According to AM05, In2Pt intermetallic [I4/mcm, #140] (constrained to the In2Cu lattice) has a density of states within about 0.4 eV of the Fermi level of 0.368 states/eV per atom.

According to GFN1-xTB (tight binding), BAl3P2As2 [Cmm2, #35] has a shear modulus (Hill average) of 39.61 GPa, a Young's modulus (Hill average) of 102.3 GPa, a Poisson's ratio (Hill average) of 0.292, a Vickers hardness (empirical estimate) of 5.981 GPa, a longitudinal speed of sound in a polycrystal of 6.383 km/s and a transverse speed of sound in a polycrystal of 3.461 km/s.

At the PBEsol level, the calcium lanthanum niobium oxide Ca2LaNbO6 [P21/c, #14] (+0.5% strain applied along the [001] axis) shows an energy relative to the unstrained cell of 0.100 meV/atom and a uniaxial stress, positive in tension of 0.594 GPa.

At the PBEsol level, Ti2NbVSi4 [Pmmm] (-3% biaxial strain in the (010) plane) shows a calculated band gap of 0.00 eV.

At the r2SCAN level, the aluminum ruthenium molybdenum nitride AlRu2MoN4 [P3m1, #156] (constrained to the CrRu2MoN4 lattice) shows a density of states within about 0.2 eV of the Fermi level of 0.558 states/eV per atom.

At the rev-vdW-DF2 level, CrSCl [Pmmn, #59] (under biaxial strain of +1% in the (001) plane) (remark: doubtful: the gap is so narrow that the bands may be inverted) shows a hole mass (harmonic mean over directions) of 0.373 m_e.

At the r²SCAN-L level, the cesium rubidium tin oxide CsRbSn2O3 [R-3m, #166] (+1.2% shear, axes [1-100] and [0001]) shows a mean electron mass of 0.33 m_e.

At the PBEsol level, the titanium hafnium tantalum silicide TiHf2TaSi4 [Pmmm, #47] shows a lowest optical phonon at the zone centre (negative if imaginary) of 48.46 cm⁻¹.

According to r²SCAN+D3(BJ), C8H8O2S2 [P-1, #2] has a mean electron mass of 3.21 m_e.

At the AM05 level, PdPb intermetallic [Pnma, #62] shows a calculated band gap of 0.00 eV.

At the HSE06 level, the magnesium zinc oxide MgZn2O3 [P-3m1, #164] (under biaxial strain of +1.6% in the (0001) plane) shows a calculated smallest direct gap of 3.234 eV, an energy relative to the unstrained cell of 5.326 meV/atom and a mean in-plane stress, positive in tension of 5.641 GPa. When MgZn2O3 (alloy, P63mc) is measured, the band gap is 3.99 eV (film, optical transmission).

At the Hartree-Fock level, SnGa4Sb2Te [Fmm2, #42] shows a calculated band gap of 5.41 eV.

According to M08-SO, ilmenite SnCdO3 [R-3, #148] (+2.4% strain applied along the [1-100] axis) has a calculated band gap of 5.49 eV. When unstrained SnCdO3 (ilmenite, R-3) is measured, the band gap is 3.07 eV.

According to PBEsol, BaYMn4P4 [P4/mmm] (at 3 GPa) has a density of states within about 0.2 eV of the Fermi level of 0.754 states/eV per atom, a spin polarisation near the Fermi level of -29.19 %, a largest spin moment on one atom of 1.319 μB, a magnetocrystalline anisotropy (positive for an easy axis) of 0.087 meV/atom, a magnetocrystalline anisotropy per volume (positive for an easy axis) of 0.897 MJ/m³ and an orbital moment of the most magnetic element of 0.013 μB.

At the PBEsol level, Hf5AlRh4 intermetallic [P4/mmm, #123] shows a density of states within about 0.2 eV of the Fermi level of 0.793 states/eV per atom.

According to SevenNet-0 (machine-learned potential), SrCd5Bi4 [P-3m1] (-0.5% uniaxial strain along [11-20]) (remark: doubtful: the cells may differ in a second way, such as a distortion that only some of them made, so their differences needn't come from the stated change) has an energy relative to the unstrained cell of -1.373 meV/atom and a uniaxial stress, positive in tension of 0.013 GPa.